Calculated properties

formula, symmetry, case, theory, remark, result, experimental value
ordered Sn0.6Si0.4, "R-3m, no. 166", "+2% biaxial strain parallel to (0001), zero out-of-plane strain", DFT (PBEsol), -, average DOS within approximately ±0.2 eV of the Fermi level 0.051 states/eV per atom; strain-induced change in total energy 9.131 meV atom⁻¹; half-trace of the in-plane stress tensor (compression negative) 2.474 GPa, -
C1 Fe1 Si1, "C2/m, no. 12", -, DFT (PBEsol), not the ground state, net magnetization 0.14 μ_B/atom, -
Ba3Mg3In2Ga, P-62m, +3% biaxial strain in the (11-20) plane, DFT (PBEsol), -, atomic volume 32.1 Å3/atom, -
Ag2 Se1 Si1 Te2, "Cmc2_1, no. 36", "biaxial ε_∥ = -0.8%, (100) plane", r2SCAN meta-GGA, -, lattice parameter along the a axis 13.26 Å; lattice constant b 7.445 Å; unit cell dimension c 6.852 Å; mass density 5.675 g/cm3; average nearest-neighbor distance ⟨d_NN⟩ 2.503 Å; shortest Si nearest-neighbour distance 2.354 Å, -
CaSn2O5, C2/c, -, DD-PBE0, -, calculated E_g^dir 3.997 eV, -
MgHg5SeTe5, P3m1, -2.25% uniaxial strain along [1-100], r2SCAN meta-GGA, -, atomic volume 33.8 Å3/atom, -
Ca2 Cl6 Mn1, "R-3, no. 148", -, HSE06 hybrid DFT, -, calculated VBM–CBM gap 5.43 eV, -
I3 Pb1 Tl1, "Cmcm, no. 63", -, AM05, -, calculated VBM–CBM gap 2.02 eV, "band gap 2.23 eV (powder, 295 K, diffuse reflectance)"
F3 H3 Mo1, "R3m, no. 160", pressure: 4 GPa, evGW0@r²SCAN, -, calculated E_g^dir 5.838 eV, -
ordered RbTe0.75Se0.25, "Pm, no. 6", -, HSE06 hybrid DFT, -, atomic volume 39.7 Å3/atom, -
Mo2Cr2C3, C2/m, -1.5% uniaxial strain along [010], r2SCAN meta-GGA, -, lattice parameter along the a axis 10.14 Å; lattice constant b 2.978 Å; unit cell dimension c 5.091 Å; mass density 7.498 g/cm3; average nearest-neighbor distance ⟨d_NN⟩ 1.993 Å; shortest C nearest-neighbour distance 1.942 Å, -
ordered MoSe1.5Te0.5, "R3m, no. 160", -, rVV10, -, lattice parameter along the a axis 3.420 Å; unit cell dimension c 40.01 Å; mass density 6.838 g/cm3; average nearest-neighbor distance ⟨d_NN⟩ 2.606 Å, -
Br6 Nb1 Tl2, "C2/m, no. 12", -, DFT-LDA, -, average DOS within approximately ±0.2 eV of the Fermi level 1.018 states/eV per atom, -
ordered Ca0.5Sr0.5O2, "C2/m, no. 12", pressure: 12 GPa, rSCAN, -, CBM effective mass 0.62 m_0, -
Al10 Co2 Nb1 Ta1 Ti2, "I4/mmm, no. 139", -, MACE-MPA-0 (machine-learned potential), doubtful: this method may have relaxed the cell to another structure than the given one, elastic stiffness coefficient c44 65.59 GPa, -
Mo1 Ru1 Si1, "P-6m2, no. 187", -, r2SCAN meta-GGA, -, mass density 8.957 g/cm3; average nearest-neighbor distance ⟨d_NN⟩ 2.523 Å; lattice parameter along the a axis 4.151 Å; unit cell dimension c 2.796 Å; average nearest-neighbor distance at the 3-coordinate Si site 2.397 Å, -
MnPtCu2, P4/mmm, at 7.5 GPa, DFT-LDA, doubtful, magnetocrystalline anisotropy energy E_MCA (positive favors an easy axis) -0.250 meV atom⁻¹; magnetocrystalline anisotropy energy per unit volume (positive values favor an easy axis) -3.329 MJ/m³, -
Ge1 Ir2 Mn1, "Fm-3m, no. 225", -, vdW-DF2, -, net magnetization 1.23 μ_B/atom, -
O1 S2 Y2, "P2_1/c, no. 14", -, r2SCAN meta-GGA, -, formation energy per atom -2.99 eV atom⁻¹, -
In1 N4 Sn1 Zr4, "Cm, no. 8", -, r2SCAN meta-GGA, -, average nearest-neighbor distance at the 4-coordinate Sn site 3.110 Å, -
RbNaTa2O6, Amm2, -, DFT (PBEsol), -, formation energy per atom -2.70 eV atom⁻¹, -
Ga1 In1 S1 Se1, -, "freestanding sheet, isotropic in-plane strain of -0.75%", WC, -, E_vac − E_VBM 5.38 eV, -
C7H6As2, P21, -, DFT-LDA, -, CBM effective mass 1.51 m_0, -
O3 Pb1 S1, "P2_1/m, no. 11", "+2.4% shear, axes [010] and [100]", HSE06@PBE, -, calculated E_g^dir 4.359 eV, -